Simulation summary

formula & space group & case & method & remark & result & measured \\
\hline
fluorite-type PtGa2 & Fm-3m & - & DFT (PBEsol) & - & mass per unit volume 10.72 g/cm³; mean nearest-neighbour distance 2.563 Å; lattice parameter a 5.919 Å; ⟨d$_{NN}$⟩ (Ga site, 4-fold coordination) 2.563 Å & a = 5.923 Å (cubic) \\
tetragonal Ti$_{2}$MoAl$_{5}$ & P4/mmm & - & DFT (PBEsol) & - & mass per unit volume 4.425 g/cm³; mean nearest-neighbour distance 2.737 Å; lattice parameter a 3.871 Å; cell parameter along the c axis 8.178 Å; ⟨d$_{NN}$⟩ (Mo site, 12-fold coordination) 2.776 Å & - \\
CoNiAl2 & P4/mmm & - & DFT (PBEsol) & - & mass per unit volume 6.186 g/cm³; mean nearest-neighbour distance 2.464 Å; mean interatomic distance between nickel and its 8 nearest neighbouring atoms 2.464 Å; mean interatomic distance between cobalt and its 8 nearest neighbouring atoms 2.464 Å & - \\
orthorhombic CSi$_{3}$ & Fmm2 & - & DFT (PBEsol) & - & mass per unit volume 2.623 g/cm³; mean nearest-neighbour distance 1.920 Å; lattice parameter a 3.256 Å; b-axis length 8.938 Å; cell parameter along the c axis 8.378 Å; ⟨d$_{NN}$⟩ (C site, 4-fold coordination) 1.920 Å & - \\
In3AlN4 & P3m1 & - & DFT (PBEsol) & - & mass per unit volume 6.243 g/cm³; mean nearest-neighbour distance 2.051 Å; lattice parameter a 3.425 Å; cell parameter along the c axis 11.19 Å; ⟨d$_{NN}$⟩ (In site, 4-fold coordination) 2.134 Å & - \\
Si4Ge3C & P-43m & - & DFT (PBEsol) & - & mass per unit volume 3.964 g/cm³; mean nearest-neighbour distance 2.143 Å; lattice parameter a 5.234 Å; mean interatomic distance between carbon and its 4 nearest neighbouring atoms 2.010 Å; mean interatomic distance between germanium and its 4 nearest neighbouring atoms 2.364 Å & - \\
cubic Mg$_{8}$PbSi$_{3}$ & Pm$\bar{3}$m & - & DFT (PBEsol) & - & mass per unit volume 3.011 g/cm³; mean nearest-neighbour distance 2.777 Å; lattice parameter a 6.447 Å; mean interatomic distance between lead and its 8 nearest neighbouring atoms 2.861 Å; mean interatomic distance between silicon and its 8 nearest neighbouring atoms 2.769 Å & - \\
zinc blende CdS & - & +0.75% (110) biaxial strain & DFT (PBEsol) & - & mass per unit volume 4.824 g/cm³; mean nearest-neighbour distance 2.526 Å; shortest bond length from S to its first coordination sphere 2.526 Å; longest S bond length in the first coordination shell 2.529 Å; lattice strain Δd/d$_{0}$ of the (110) planes -0.761 % & unstrained CdS (cubic, F-43m): density 4.82 g/cm³ \\
beta-LiAl & Fd-3m & - & DFT (PBEsol) & - & mass per unit volume 1.785 g/cm³; mean nearest-neighbour distance 2.737 Å; lattice parameter a 6.320 Å; ⟨d$_{NN}$⟩ (Al site, 8-fold coordination) 2.737 Å & density 1.725 g/cm³ (δ, cubic), a = 6.373 Å (cubic) \\
SiS2 & P3221 & - & DFT (PBEsol) & - & mass per unit volume 2.431 g/cm³; mean nearest-neighbour distance 2.144 Å; lattice parameter a 5.681 Å; cell parameter along the c axis 6.760 Å; ⟨d$_{NN}$⟩ (S site, 2-fold coordination) 2.146 Å & SiS2 (orthorhombic, Ibam): density 2.04 g/cm³ \\
C15 YRh$_{2}$ & - & - & DFT (PBEsol) & - & mass per unit volume 9.499 g/cm³; mean nearest-neighbour distance 2.782 Å; lattice parameter a 7.442 Å; ⟨d$_{NN}$⟩ (Y site, 16-fold coordination) 3.120 Å & a = 7.459 Å (C15 Cu2Mg type) \\
cubic K$_{4}$BrF$_{3}$ & Pm$\bar{3}$m & - & DFT (PBEsol) & - & mass per unit volume 2.485 g/cm³; mean nearest-neighbour distance 2.904 Å; lattice parameter a 5.808 Å; mean interatomic distance between fluorine and its 6 nearest neighbouring atoms 2.904 Å; mean interatomic distance between bromine and its 6 nearest neighbouring atoms 2.904 Å & - \\
trigonal W$_{2}$Nb & P$\bar{3}$m1 & - & DFT (PBEsol) & - & mass per unit volume 15.76 g/cm³; mean nearest-neighbour distance 2.756 Å; lattice parameter a 4.508 Å; cell parameter along the c axis 2.758 Å; ⟨d$_{NN}$⟩ (Nb site, 8-fold coordination) 2.762 Å & - \\
tetragonal ordered AlAs$_{0.5}$P$_{0.5}$ & P$\bar{4}$m2 & periodic 2/2 multilayer & DFT (PBEsol) & - & mass per unit volume 3.057 g/cm³; mean nearest-neighbour distance 2.409 Å; lattice parameter a 3.947 Å; cell parameter along the c axis 11.15 Å; mean interatomic distance between phosphorus and its 4 nearest neighbouring atoms 2.387 Å; mean interatomic distance between arsenic and its 4 nearest neighbouring atoms 2.445 Å & - \\
cubic ordered RbI$_{0.25}$Br$_{0.75}$ & Pm$\bar{3}$m & - & DFT (PBEsol) & - & mass per unit volume 3.465 g/cm³; mean nearest-neighbour distance 3.488 Å; lattice parameter a 6.976 Å; mean interatomic distance between iodine and its 6 nearest neighbouring atoms 3.488 Å; mean interatomic distance between bromine and its 6 nearest neighbouring atoms 3.488 Å & - \\
rhombohedral Zn$_{3}$Ga$_{2}$ & R$\bar{3}$m & - & DFT (PBEsol) & - & mass per unit volume 6.792 g/cm³; mean nearest-neighbour distance 2.615 Å; lattice parameter a 4.171 Å; cell parameter along the c axis 16.33 Å; ⟨d$_{NN}$⟩ (Zn site, 14-fold coordination) 2.968 Å & - \\
NaCl-type KH & - & - & DFT (PBEsol) & - & mass per unit volume 1.537 g/cm³; mean nearest-neighbour distance 2.788 Å; lattice parameter a 5.576 Å; ⟨d$_{NN}$⟩ (K site, 6-fold coordination) 2.788 Å & density 1.47 g/cm³ (B1), a = 5.7 Å (B1) \\
tetragonal BeSSe$_{4}$ & I$\bar{4}$ & - & DFT (PBEsol) & - & mass per unit volume 4.685 g/cm³; mean nearest-neighbour distance 2.268 Å; lattice parameter a 5.146 Å; cell parameter along the c axis 9.555 Å; ⟨d$_{NN}$⟩ (Se site, 2-fold coordination) 2.306 Å & - \\
LuBSe3 & R-3c & - & DFT (PBEsol) & - & mass per unit volume 5.931 g/cm³; mean nearest-neighbour distance 2.116 Å; lattice parameter a 6.397 Å; cell parameter along the c axis 20.03 Å; first-shell ⟨d⟩ at the Se site 1.948 Å & - \\
BaPbO3 & R3m & - & DFT (PBEsol) & - & mass per unit volume 8.287 g/cm³; mean nearest-neighbour distance 2.314 Å; lattice parameter a 6.060 Å; cell parameter along the c axis 7.420 Å; ⟨d$_{NN}$⟩ (Pb site, 6-fold coordination) 2.142 Å & BaPbO3 (perovskite type): density 8.352 g/cm³ (X-ray cell volume) \\
ZnTe & P63/mmc & - & DFT (PBEsol) & - & mass per unit volume 7.010 g/cm³; mean nearest-neighbour distance 2.838 Å; lattice parameter a 3.998 Å; cell parameter along the c axis 6.603 Å; minimum Zn–neighbor distance d$_{min}$ 2.838 Å & ZnTe (sphalerite, F-43m): density 5645 kg/m³, or 5.645 g/cm³ \\
Ti2NbCN2 & P3m1 & - & DFT (PBEsol) & - & mass per unit volume 6.388 g/cm³; mean nearest-neighbour distance 2.124 Å; lattice parameter a 3.037 Å; cell parameter along the c axis 7.442 Å; ⟨d$_{NN}$⟩ (Nb site, 6-fold coordination) 2.194 Å & - \\
tetragonal Hf$_{2}$Ni & I4/mcm & - & DFT (PBEsol) & - & mass per unit volume 13.33 g/cm³; mean nearest-neighbour distance 2.657 Å; lattice parameter a 6.349 Å; cell parameter along the c axis 5.139 Å; ⟨d$_{NN}$⟩ (Hf site, 15-fold coordination) 3.093 Å & a = 6.405, c = 5.252 Å (diffraction) \\
tetragonal TiTa$_{2}$NbN$_{4}$ & I$\bar{4}$m2 & - & DFT (r2SCAN) & - & mass per unit volume 11.16 g/cm³; mean nearest-neighbour distance 2.166 Å; lattice parameter a 4.363 Å; cell parameter along the c axis 8.736 Å; ⟨d$_{NN}$⟩ (N site, 6-fold coordination) 2.182 Å & - \\
tetragonal AgAl$_{3}$ & I4/mmm & - & DFT (PBEsol) & - & mass per unit volume 4.768 g/cm³; mean nearest-neighbour distance 2.853 Å; lattice parameter a 4.038 Å; cell parameter along the c axis 8.066 Å; ⟨d$_{NN}$⟩ (Ag site, 12-fold coordination) 2.854 Å & - \\
cubic ordered Ta$_{0.75}$Nb$_{0.25}$ & Fm$\bar{3}$m & - & DFT (PBEsol) & - & mass per unit volume 14.98 g/cm³; mean nearest-neighbour distance 2.839 Å; lattice parameter a 6.557 Å; mean interatomic distance between niobium and its 8 nearest neighbouring atoms 2.839 Å; mean interatomic distance between tantalum and its 8 nearest neighbouring atoms 2.839 Å & - \\
rhombohedral ordered Al$_{0.5}$In$_{0.5}$N & R$\bar{3}$m & - & DFT (PBEsol) & - & mass per unit volume 6.778 g/cm³; mean nearest-neighbour distance 2.139 Å; lattice parameter a 3.074 Å; cell parameter along the c axis 15.25 Å; ⟨d$_{NN}$⟩ (Al site, 6-fold coordination) 2.091 Å & - \\
trigonal ordered Ga$_{0.5}$In$_{0.5}$P & P3m1 & - & DFT (PBEsol) & - & mass per unit volume 4.510 g/cm³; mean nearest-neighbour distance 2.406 Å; lattice parameter a 3.986 Å; cell parameter along the c axis 6.594 Å; ⟨d$_{NN}$⟩ (In site, 4-fold coordination) 2.506 Å & - \\
rhombohedral TeSe$_{3}$ & R$\bar{3}$c & - & DFT (r2SCAN) & doubtful & mass per unit volume 6.029 g/cm³ & - \\
InAlP2 & R-3m & - & DFT (PBEsol) & - & mass per unit volume 4.668 g/cm³; mean nearest-neighbour distance 2.581 Å; lattice parameter a 3.716 Å; cell parameter along the c axis 18.18 Å; ⟨d$_{NN}$⟩ (Al site, 6-fold coordination) 2.532 Å & - \\
purple plague (AuAl$_{2}$) & Fm$\bar{3}$m & - & DFT (PBEsol) & - & mass per unit volume 7.720 g/cm³; mean nearest-neighbour distance 2.598 Å; lattice parameter a 5.999 Å; ⟨d$_{NN}$⟩ (Al site, 4-fold coordination) 2.598 Å & density 7.5 g/cm³ (C1), a = 6 Å (fluorite, 298 K) \\
Heusler HfCu$_{2}$Al & Fm$\bar{3}$m & - & DFT (PBEsol) & - & mass per unit volume 9.571 g/cm³; mean nearest-neighbour distance 2.656 Å; lattice parameter a 6.134 Å; ⟨d$_{NN}$⟩ (Hf site, 8-fold coordination) 2.656 Å & a = 6.172 Å (L2_1 (Heusler)) \\